Within SevenNet-l3i5 (machine-learned potential), Ga4P3As (P-4m2) is found to have a mean atomic volume of 21.5 Å³/atom.
As measured, unstrained SiC (6-layer polytype, P63mc) has a volume of 10.36 Å³/atom (diffraction). Within Vashishta (force field), 6H-silicon carbide (P6$_{3}$mc) ((0001) plane strained biaxially by -0.8%) is found to have a mean atomic volume of 10.2 Å³/atom.
Cd3SiS (P3m1) was studied in DFT (LDA) (remark: doubtful: it includes the strain energy of another functional's geometry), where its E$_{f}$ equals 0.08 eV/atom.
Within DFT-r2SCAN, trigonal ordered In$_{0.5}$Al$_{0.5}$Sb (P3m1) (+0.75% strain applied along the [11-20] axis) is found to have an energy relative to the unstrained structure of 0.409 meV atom⁻¹ and a uniaxial stress (tension positive) of 0.535 GPa.